Computed values

formula & space group & case & lab value & theory & remark & result \\
\hline
InAg$_{2}$BS$_{4}$ & No. 82 & - & - & an optimally tuned hybrid with spin-orbit coupling & - & theoretical band gap 2.48 eV \\
AlZn$_{2}$Pt & No. 216 & neutral point defect V$_\text{Zn}$ & - & r2SCAN & - & change of the net moment by a vacancy 0.00 μB \\
Co$_{2}$Fe$_{3}$ & No. 139 & - & Co0.4Fe0.6 (alloy): saturation magnetisation 2.45 T (film, electrodeposited with boron reducer, as deposited) & r2SCAN & - & largest atomic moment 3.07 μB; magnetisation 2.50 T; size of the spin polarisation at Fermi level 21 %; lead of parallel spins over the best other order 181 meV per magnetic atom \\
RuTa$_{5}$ & No. 12 & - & - & r2SCAN & - & formation energy -0.23 eV/atom \\
AlIr$_{3}$Sc$_{2}$(11$\bar{2}$0) surface & No. 164 & - & - & r2SCAN & - & work function 4.39 eV \\
Th$_{3}$CaAs$_{4}$ & No. 221 & - & - & r2SCAN & - & volume 27.1 Å³/atom \\
PtCuLa$_{4}$Ba$_{2}$O$_{10}$ & No. 65 & - & - & r2SCAN+U & the magnetic order is undecided & magnetic moment 0.06 μB/atom \\
Y$_{8}$GeSi$_{7}$O$_{28}$ & No. 8 & - & - & r2SCAN0 & - & density 4.15 g/cm³; energy above competing phases 3 meV/atom \\
Eu$_{3}$H(21$\bar{3}$0) surface & No. 193 & - & - & r2SCAN & - & surface energy 0.64 J/m2 \\
AlZnSbTe & No. 160 & point defect Ho$_\text{Zn}$ & - & the study of a defect in HSE06 (with r2SCAN+rVV10's lattice and size correction) & - & defect's donor level by HSE06, below the conduction-band bottom 0.29 eV; defect's acceptor level by HSE06, above the valence-band top 1.75 eV; defect's deepest level by HSE06, from the nearer band edge 0.29 eV \\
Al$_{2}$PtHf$_{6}$ & No. 189 & - & - & r2SCAN & - & density 12.09 g/cm³; energy above competing phases -7 meV/atom; cohesive energy 6.19 eV/atom; states at Fermi level 0.70 per eV per atom \\
Y$_{3}$CBi & No. 65 & - & - & r2SCAN & - & formation energy -0.71 eV/atom \\
Y2Ir2Cu & Immm & (112) surface & - & r2SCAN & - & work function 3.57 eV \\
Pt$_{7}$Rh$_{16}$Mo(100) surface & No. 8 & - & - & r2SCAN & - & surface energy 2.47 J/m2 \\
stannite copper cadmium germanium selenide & - & - & band gap 1.29 eV (300 K) & HSE06 & - & theoretical least direct gap 0.87 eV; theoretical band gap with spin-orbit coupling 0.80 eV \\
rock-salt cadmium monosulfide & No. 225 & - & - & derived from r2SCAN, and from the RPA on the lowest face (on RPBE's orbitals, with r2SCAN's relaxation) & - & Griffith toughness by the RPA 0.317 MPa √m \\
WVTa & No. 129 & - & - & r2SCAN & - & magnetic moment 0.00 μB/atom \\
Rh$_{2}$Mo(010) surface & No. 62 & - & - & r2SCAN & - & adsorption energy of F by r2SCAN -1.26 eV \\
Cu$_{7}$CaP$_{8}$N$_{16}$ & No. 82 & - & - & B3LYP & - & formation energy -0.14 eV/atom \\
KHTeOF$_{4}$ & No. 4 & - & - & r2SCAN+rVV10 & - & density 3.64 g/cm³; energy above competing phases 0 meV/atom; cohesive energy 3.74 eV/atom \\
Sc2Rh3In & P-3m1 & - & - & r2SCAN & - & volume 16.4 Å³/atom \\
K$_{2}$TeO$_{3}$ (potassium tellurate(IV)) & No. 147 & (0001)-oriented surface & - & r2SCAN & - & semilocal electron affinity 0.28 eV; semilocal ionisation energy 4.19 eV \\
ZnNi$_{8}$ & No. 139 & - & - & r2SCAN & - & shear modulus 96 GPa; Young's modulus 249 GPa \\
SnPtSr & No. 62 & - & - & r2SCAN & - & formation energy -0.94 eV/atom \\